First-principles data

When cubic Pt₃Al (on the lattice of MnPt3) is calculated with r2SCAN, the mean density of states in a window of roughly ±0.2 eV centred on EF is 0.670 states/eV per atom and the mean magnitude of the group velocity on the Fermi surface is 3.937 10⁵ m/s.
We ran HSE06 on rhombohedral YC₃O₆H₃ (R3m, #160) and found that its theoretical smallest direct gap is 5.712 eV.
We ran PBE on rhombohedral Al₂Mn₃V (R3̄c, #167) and found that its total magnetic moment per atom is 0.65 μB/atom.
When calcite-type zinc(II) carbonate (+1% biaxial strain in the (0001) plane) is calculated with PBEsol (remark: without LO-TO splitting), the top zone-centre optical mode is 1395 1/cm. Experiment gives unstrained ZnCO3 (R-3c) a highest zone-centre phonon of 1408 cm⁻¹ (powder, Raman).
We ran r2SCAN on SrPbTi2O6 (I-42m) (remark: doubtful) and found that its directional harmonic mean hole mass ⟨1/mh*⟩⁻¹ is 1.058 m_0.
We ran PBEsol on hexagonal Ca₃BPO₃ (P6₃/mmc, #194) and found that its cell volume per atom is 16.1 Å³ per atom.
When orthorhombic tin(IV) selenide (Ibam, #72) is calculated with HSE06@PBE, the theoretical Eg is 1.72 eV. In experiments on SnSe2 (P-3m1), the band gap is 1.2 eV (300 K, optical absorption).
When monoclinic NiPdPt₂Ge₄ (Pm, #6) (-4.5% uniaxial strain along [001]) is calculated with PBEsol, the cell volume per atom is 15.2 Å³ per atom.